First-principles data

We ran DFT-PBE on PtAgIr₃ in R3m and found that its mean atomic volume is 15.2 A^3/atom. When MnP-type nickel monosilicide (ε_biax = -2.4% in the (001) plane) is calculated with DFT-PBEsol, the mean atomic volume is 11.6 A^3/atom. In experiments on unstrained NiSi (Pnma), the volume is 12.09 Å³/atom (diffraction). When ordered K₁.₅Na₀.₅CrO₄ in P-3m1 (at 3 GPa) is calculated with DFT-r2SCAN, the mean atomic volume is 14.6 A^3/atom. When K1.5Na0.5CrO4 (P-3m1) at ambient pressure is measured, the volume is 15.96 Å³/atom (diffraction). We ran PET-MAD-S 1.6 (machine-learned potential) on GaY2BP4 in Pm and found that its mean atomic volume is 20.2 A^3/atom. When Hf2Zr3CN4 in R-3m is calculated with DFT-r2SCAN, the mean atomic volume is 12.0 A^3/atom. We ran SevenNet-l3i5 (machine-learned potential) on SnGe₃Si₈ in P3m1 (uniaxial [0001] strain of +2%) and found that its mean atomic volume is 22.5 A^3/atom. We ran r2SCAN+rVV10 on ZrSiC₂ in P6₃mc and found that its mean atomic volume is 13.3 A^3/atom. We ran DFT-PBEsol on Sr₃ZrSn₂O₉ in Cmmm (ε_biax = -1% in the (010) plane) and found that its mean atomic volume is 13.5 A^3/atom. We ran PET-OMat-S (machine-learned potential) on Hf₂ZrSiO₈ in Cm (at 5 GPa) and found that its mean atomic volume is 12.1 A^3/atom. We ran DFT-PBEsol on MgHgH3F in Amm2 (at 8 GPa) and found that its mean atomic volume is 10.3 A^3/atom. When ScGa2AlO6 in R3 is calculated with SevenNet-l3i5 (machine-learned potential), the mean atomic volume is 10.1 A^3/atom. When HfZrS2Se2 in P1 (P1 order with 50% unlike pairs) is calculated with DFT-r2SCAN, the mean atomic volume is 32.2 A^3/atom. When HgMg₂SSe₂ in Imm2 is calculated with DFT-PBE, the mean atomic volume is 26.8 A^3/atom. When Hf₃CN₂ in P-3m1 (ε_biax = +0.8% in the (0001) plane) is calculated with DFT-PBE, the mean atomic volume is 12.2 A^3/atom. When ordered Ge₀.₁₂₅Si₀.₈₇₅ in Amm2 is calculated with Tersoff (force field), the mean atomic volume is 20.3 A^3/atom. We ran DFT-PBEsol on Bi2RuScO6 in R3 and found that its mean atomic volume is 12.7 A^3/atom. When Hf₂Ti₇ in Amm2 (uniaxial [100] strain of +1%) is calculated with DFT (LDA), the mean atomic volume is 17.1 A^3/atom. We ran GFN1-xTB (tight binding) on InGaAl2P4 in P1 and found that its mean atomic volume is 22.7 A^3/atom. We ran PBEsol+D3(BJ) on Bi2S3 in R-3m and found that its mean atomic volume is 24.0 A^3/atom. Measurements on Bi2S3 (Pnma) find a volume of 25.35 Å³/atom (diffraction). We ran rSCAN on thallium chloride (TlCl) in Fm-3m and found that its mean atomic volume is 32.9 A^3/atom. Experimentally, TlCl (Pm-3m) has a volume of 29.68 Å³/atom (diffraction). When TaSiC₂ in P3m1 is calculated with DFT-PBE, the mean atomic volume is 12.4 A^3/atom. We ran PET-OMAD-S (machine-learned potential) on ordered InP₀.₇₅As₀.₂₅ in Cm and found that its mean atomic volume is 26.1 A^3/atom. When Ag7MnAs4 in P-42m (at 1 GPa) is calculated with DFT-PBE, the mean atomic volume is 20.7 A^3/atom. We ran PET-MAD-S 1.6 (machine-learned potential) on SnGeSi in Pm and found that its mean atomic volume is 25.7 A^3/atom. When CaMgFeH₆ in F-43m (ε_biax = +1.5% in the (110) plane) is calculated with DFT (LDA), the mean atomic volume is 8.0 A^3/atom. When Ti₃VSi₂Ge₂ in Pmmm (at 8 GPa) is calculated with PET-OMAD-S (machine-learned potential), the mean atomic volume is 13.7 A^3/atom. When ordered Sn₀.₅Si₀.₅O₂ in Cmmm (ε_biax = +2% in the (010) plane) is calculated with MACE-MPA-0 (machine-learned potential), the mean atomic volume is 10.6 A^3/atom. We ran MACE-MPA-0 (machine-learned potential) on TiNbCo₆ in P4/mmm and found that its mean atomic volume is 11.9 A^3/atom. We ran DFT-PBEsol on In₄AlBN₆ in P3m1 (at 12 GPa) and found that its mean atomic volume is 12.2 A^3/atom. We ran DFT-PBE on ordered Sr₀.₅Ca₀.₅RuO₃ in I-42m (uniaxial [100] strain of -3%) and found that its mean atomic volume is 11.9 A^3/atom. We ran DFT-PBEsol on bcc iron in Im-3m (uniaxial [001] strain of -1.2%) and found that its mean atomic volume is 10.8 A^3/atom. As measured, unstrained Fe (Im-3m) has a volume of 11.78 Å³/atom (298 K, diffraction). We ran DFT-r2SCAN on SnBi in I-4m2 (ε_biax = +2.4% in the (100) plane) and found that its mean atomic volume is 31.4 A^3/atom.